Compound, Space group, observed, Method, Calculated energy gap [eV]
monoclinic Ru2SiO7, P2, -, r²SCAN+rVV10, 0.1
monoclinic InSiPS2, Cc, -, r²SCAN+rVV10, 2.2
zinc-blende lithium iodide, -, "LiI (NaCl structure, Fm-3m): band gap 6.1 eV", HSE06, 5.5
Sr3HfO5, P4/nmm, -, r²SCAN, 2.6
triclinic GaGe3N5, P1, -, r²SCAN, 2.5
trigonal germanium disulfide (GeS2), P-3m1, GeS2 (phase not stated): band gap 3.4 eV, HSE06, 1.5
monoclinic MgFe10V6O24, C2/m, -, r²SCAN, 0.0
orthorhombic La2Yb2Te5, Pnma, -, r²SCAN+rVV10, 0.0
Pb3Se2Cl2, C2/m, -, G0W0 with spin-orbit coupling, 1.6
monoclinic LaAlGeS5, P21/c, -, r²SCAN+rVV10, 2.1
orthorhombic AuGeNbO5, Pca21, -, r²SCAN, 1.1
monoclinic AlP3O6N2, C2, -, HSE06, 6.9
monoclinic Sr3Co2O5Br2, C2, -, HSE06+D3, 3.1
tetragonal VSCl, I41md, -, HSE06, 1.7
AgF2, Pna21, "AgF2 (alpha-AgF2, Pbca): band gap 2.2 eV (ceramic, spectroscopic ellipsometry)", HSE06, 2.5
tetragonal Ga2TeSe2, I41md, -, HSE06, 2.5